Ga5InN6 (gallium indium nitride) (space group #123), on the lattice of Sc5InN6; DFT (PBEsol) (remark: doubtful); near-Fermi-level density of states (DOS, window half-width ≈ 0.4 eV) 0.078 states/eV per atom
O4 Si1 Zr1 (space group #216), on the lattice of GeSiO4; PW91; electron effective mass 0.65 m₀
C1 Mo1 N2 Ti2 (space group #164); DFT (r2SCAN); cell length a 3.016 angstrom; length of lattice vector c 15.06 angstrom; density ρ 6.487 g/cm³; average distance from each atom to its closest neighbor 2.124 angstrom; smallest first-neighbour distance of nitrogen 2.108 angstrom; maximum first-shell N–neighbour separation r_max 2.248 angstrom
NaCl-type LiH, -1% biaxial strain in the (001) plane; DFT (PBEsol) (remark: without LO-TO splitting); top zone-centre optical mode 669 cm-1; vs observed: unstrained LiH (Fm-3m): highest zone-centre phonon 592.4 cm⁻¹
Pb3ZnTe4 (lead zinc telluride) (space group #65), on the lattice of Cd3ZnTe4; WC; near-Fermi-level density of states (DOS, window half-width ≈ 0.2 eV) 0.104 states/eV per atom
tetragonal NaTaO3 (space group #127); DFT (PBEsol); cell length a 5.491 angstrom; length of lattice vector c 3.958 angstrom; density ρ 7.012 g/cm³; average distance from each atom to its closest neighbor 2.086 angstrom; vs observed: a = 5.508, c = 3.882 Å (tetragonal perovskite, powder, sol-gel, 50 nm crystallites, X-ray diffraction); NaTaO3 (Pnma): density 7.127 g/cm³ (single crystal)
Cd2Zn6S5Se3 (space group P3m1); DFT (PBEsol); hole effective mass mh* harmonically averaged over directions 0.374 m₀
Br1 In3 O4 (space group #123), at 16 GPa; DFT (PBEsol); calculated E_gap 0.00 eV
PdNi3SiGe3 (space group Pm); MACE-MPA-0 (machine-learned potential); lowest optical-branch frequency at the BZ center (negative for an imaginary mode) 99.16 cm-1
Rb3TiF7 (rubidium titanium fluoride) (space group #127), -1.5% uniaxial strain along [100], other dimensions held; DFT (PBE) (remark: doubtful: the differences between the cells may be largely numerical noise or rounding); hole effective mass mh* harmonically averaged over directions 4.870 m₀
InGaSe2 (space group P3m1); HSE06@PBE; calculated minimum vertical band gap 1.094 eV
Br2 Cl1 Cs1 Sc1 (space group #123), +2.25% biaxial strain in the (110) plane; RPBE; atomic volume 34.8 Å3/atom
2H-ZnS; revPBE+D3(BJ); formation energy from the elements -0.88 eV atom⁻¹; vs observed: ZnS (phase not stated): formation enthalpy -206 kJ/mol, or -1.068 eV/atom (298 K)
Sc2HfO5 (scandium hafnium oxide) (space group #36), -1.2% uniaxial strain along [100]; DFT (PBEsol); maximum first-shell O–neighbour separation r_max 2.282 angstrom; average lateral strain 0.387 %
HfSi5C6 (space group P3m1); DFT (LDA); formation energy from the elements -0.16 eV atom⁻¹
CdCoO2 (cadmium cobalt oxide) (space group #166), -3.6% biaxial strain in the (11-20) plane, other dimensions held; DFT (PBEsol) (remark: doubtful); energy relative to the unstrained structure 36.65 meV/atom
K2NiF4-type Sr2HfO4, at 4 GPa; HSE06@PBE; calculated E_gap 5.53 eV
LiPtF6 (lithium platinum fluoride) (space group #148), +0.5% uniaxial strain along [0001]; AM05; calculated E_gap 0.00 eV
VTaC2 (vanadium tantalum carbide) (space group #174), -1.2% biaxial strain in the (11-20) plane; DFT (PBE); length of lattice vector c 5.813 angstrom; density ρ 9.702 g/cm³; average distance from each atom to its closest neighbor 2.058 angstrom; smallest first-neighbour distance of tantalum 2.134 angstrom; maximum first-shell Ta–neighbour separation r_max 2.229 angstrom; lattice strain perpendicular to the (11-20) planes 1.930 %
Br4 Cu1 Sb1 (space group #10); DFT (LDA); calculated minimum vertical band gap 0.804 eV
Mo1 O6 Te1 (space group #25); PET-OMat-S (machine-learned potential) (remark: without LO-TO splitting); top zone-centre optical mode 848 cm-1
Al1 P1 S2 Te2 (space group #5); GW (G0W0@PBE); calculated E_gap 1.41 eV
Fe2HfSi2 (iron hafnium silicide) (space group #57), -4.5% biaxial strain in the (100) plane; DFT (PBE); near-Fermi-level density of states (DOS, window half-width ≈ 0.4 eV) 0.617 states/eV per atom; spin polarization P close to the Fermi level -4.74 %; largest atomic spin magnetic moment 1.064 μ_B; half-trace of the in-plane stress tensor (compression negative) -21.93 GPa
ordered Ba0.5Sr0.5Hf0.5Zr0.5O3 (space group #216), +2% biaxial strain in the (001) plane, other dimensions held; DFT (r2SCAN); average distance from each atom to its closest neighbor 2.266 angstrom; smallest first-neighbour distance of strontium 2.969 angstrom; maximum first-shell Sr–neighbour separation r_max 2.999 angstrom